First-principles data

| crystal | symmetry | case | method | remark | IP [eV] | experiment |
|---|---|---|---|---|---|---|
| ordered Ga0.5In0.5Sb | P3m1 | (11-20)-oriented surface, t_film = 6.6 Å | GGA-PBE | - | 4.88 | - |
| titanium(IV) oxide | - | film, in (100) orientation,, around 12 angstroms thick, outermost oxygen swapped out for sulfur | PW91 | - | 6.93 | - |
| rhombohedral tungsten(IV) sulfide | - | ultrathin sheet, N = 2 layers | PBE+D3(BJ) | doubtful | 5.21 | WS2 (R3m): ionisation energy 5.74 eV (film, 1 layer) |
| Bi2Pb3Sb4Te12 | - | ultrathin sheet | PW91 | - | 5.23 | - |
| BiSbSe3 | Cm | ultrathin sheet, 1-layer | r2SCAN+rVV10 | doubtful | 6.08 | - |
| rhombohedral lithium metaniobate | R3c | (11-20)-oriented surface, t_film = 5.1 Å | GGA-PBEsol | - | 6.36 | - |
| BiSbSe2Te | R3m | ultrathin sheet, N = 2 layers | PBE+D3(BJ) | - | 5.30 | - |
| ordered Mg0.5Cd0.5S | P3m1 | (11-20)-oriented surface, t_film = 8.2 Å | PBE+D3(BJ) | - | 6.33 | - |
| S3Se3TiZr2 | R3 | ultrathin sheet, N = 2 layers | DFT-LDA | doubtful | 5.81 | - |
| 4H-SnS2 | P63mc | sheet, 2 layers | PBE+D3(BJ) | - | 6.72 | SnS2 (P-3m1): ionisation energy 6.44 eV (single crystal, 300 K, slight surface contamination, possible band bending, XPS) |
| wurtzite CdTe | P63mc | (10-10) surface, 16.1 Å film | PBE0@PBE | - | 6.12 | CdTe (phase not stated): ionisation energy 5.78 eV (photothreshold) |
| delta-gallium monoselenide | P63mc | ultrathin sheet, N = 3 layers | PBE+D3(BJ) | - | 5.32 | GaSe (phase not stated): ionisation energy 5.4 eV |
| hexagonal gallium monotelluride | - | ultrathin sheet, N = 2 layers | PBE+D3 | - | 4.86 | GaTe (C2/m): ionisation energy 4.95 eV |
| wurtzite magnesium telluride | P63mc | (10-10)-oriented surface, t_film = 8.0 Å | GGA-PBE | - | 5.83 | - |
| α-germanium(II) telluride | - | (11-20)-oriented surface, t_film = 8.3 Å | HSE06@PBE | - | 4.74 | - |
| CoSbS | P213 | (001) surface, 5.8 Å film | LAK | - | 4.44 | - |